First-principles data

Formula	Symmetry	Case	Method	Result	experimental value
LaAl₃O₆	C2/c	-	DD-RSH-CAM	calculated maximum bandgap in the neighbourhood of the Fermi energy 7.803 eV; calculated HOMO-LUMO energy gap ΔE_HL 7.803 eV	-
orthorhombic CaTiO3	Pnma	-	GW (G0W0@r2SCAN)	calculated maximum bandgap in the neighbourhood of the Fermi energy 4.066 eV; calculated HOMO-LUMO energy gap ΔE_HL 4.066 eV	band gap 3.4 eV (single crystal)
rubidium hexabromotellurate	I4/m	S substitutional on Br (1-fold site), 1 in 24	r2SCAN0	calculated maximum bandgap in the neighbourhood of the Fermi energy 1.891 eV; net spin magnetisation per cell 1 Bohr magnetons; max. atomic spin moment m_s 0.240 Bohr magnetons	undoped Rb2TeBr6 (Fm-3m): optical gap 2.07 eV (powder, UV-visible absorption edge)
Li₄Mn₂Br₇Cl	Imm2	far pair	HSE06	calculated maximum bandgap in the neighbourhood of the Fermi energy 4.421 eV; calculated HOMO-LUMO energy gap ΔE_HL 4.421 eV; net spin magnetisation per cell 20 Bohr magnetons; max. atomic spin moment m_s 4.651 Bohr magnetons; defect pairing energy (negative when pairing is favourable) 0.000 eV	-